Q: What does DFT-r2SCAN give for K3BiAs6Se12 in P-3 (+1% strain applied along the [1-100] axis)?
A: The effective mass of electrons is 0.36 m_e.

Task: estimate the PET-MAD-S 1.6 (machine-learned potential) result for TaTiRu2 in Pmma ((010) in-plane biaxial strain of +1.5%).
Answer: cell volume per atom 15.7 Å³/atom

Q: What does evGW0@r2SCAN give for TiO2 in P6222?
A: The computed electronic band gap is 6.47 eV.
In experiments on TiO2 (anatase, I41/amd), the band gap is 3.14 eV (powder, single-beam photoacoustic spectroscopy).

Task: estimate the rVV10 result for VPd6In in P4/mmm (at p = 5 GPa).
Answer: magnetic moment 0.06 μB per atom

Q: What does SevenNet-l3i5 (machine-learned potential) give for Al5NPSb3 in Cm (remark: doubtful: it relaxed to a cell whose proportions differ from the given one's by over 8%)?
A: The heat of formation is -0.26 eV/atom.

Q: What does revTPSS give for In3NP2 in P3m1 ((0001) in-plane biaxial strain of +1.6%)?
A: The computed electronic band gap is 0.00 eV.

Q: What does DFT-HSE06 give for NaAlSiSe4 in I-4?
A: The effective mass of electrons is 0.79 m_e.

Q: What does MACE-MPA-0 (machine-learned potential) give for Y6HgIn5 in Cmmm?
A: The B_0 is 60 GPa.

Q: What does DFT-PBEsol give for CoAl2SO8 in Cmmm?
A: The magnetic moment is 0.08 μB per atom.

Q: What does DFT (LDA) give for AlB4N5 in I-4 (-1.5% uniaxial strain along [001])?
A: The computed smallest valence-to-conduction band gap at the same k-point is 4.824 eV.

Task: estimate the HISS result for C4H5N3O5 in P-1 (at p = 3 GPa).
Answer: computed electronic band gap 3.80 eV

Task: estimate the SCAN+rVV10 result for YGaCu2O2Se2 in P4mm.
Answer: density of electronic states g(E) within roughly 0.2 eV on either side of the Fermi level 0.269 states/eV per atom

Q: What does DFT-r2SCAN give for CoAuCuSn3 in P-3m1?
A: The density of electronic states g(E) within roughly 0.4 eV on either side of the Fermi level is 0.485 states/eV per atom.

Q: What does DFT-r2SCAN give for V3B2 in P4/mbm?
A: The cell volume per atom is 9.8 Å³/atom.
As measured, it has a volume of 10.02 Å³/atom (diffraction).

Q: What does optB88-vdW give for Mn6NiBi2 in P-62m ((10-10) in-plane biaxial strain of -2%) (remark: doubtful)?
A: The spin polarization near the Fermi level is 28.54 %.

Q: What does DFT-PBEsol give for Ta2W3Al2 in R-3m?
A: The c33 is 457.8 GPa, the c44 is 27.82 GPa, the Poisson's ratio ν_H in the Hill approximation is 0.397, the longitudinal wave speed c_L in a polycrystal is 4.407 km s⁻¹, the speed of sound (shear waves, polycrystal) is 1.823 km s⁻¹ and the θ_D from the mean sound velocity is 243.7 K.

Task: estimate the evGW@r2SCAN result for GaSbO4 in C2/m (+1.5% shear strain between [010] and [001]).
Answer: computed smallest valence-to-conduction band gap at the same k-point 4.575 eV

Task: estimate the PBE+U result for EuRe4Ge2 in Pnnm.
Answer: cell volume per atom 17.9 Å³/atom

Task: estimate the PET-OMat-S (machine-learned potential) result for D022 NbAl3 in I4/mmm (remark: without LO-TO splitting).
Answer: highest phonon wavenumber at q = 0 (without LO–TO splitting) 350 1/cm

Task: estimate the MACE-MPA-0 (machine-learned potential) result for Cd2InSbO6 in R3.
Answer: lowest zone-center optical phonon frequency (negative if imaginary) 91.06 1/cm

Q: What does DFT-PBEsol give for ordered Sn0.2Ge0.8Te in Cm (-2% strain applied along the [100] axis)?
A: The reciprocal of the direction-averaged inverse hole effective mass is 0.130 m_e, the strain energy per atom is -0.189 meV/atom and the axial stress under uniaxial loading (tensile positive) is -0.043 GPa.

Q: What does DD-r2SCANH give for C10Br8 in P21/c?
A: The computed smallest valence-to-conduction band gap at the same k-point is 3.713 eV.

Task: estimate the PET-OMat-S (machine-learned potential) result for Nb5Ag3 in Cmm2 (remark: without LO-TO splitting).
Answer: highest phonon wavenumber at q = 0 (without LO–TO splitting) 195 1/cm

Q: What does DFT (LDA) give for YPd5Te in P4/mmm?
A: The computed electronic band gap is 0.00 eV.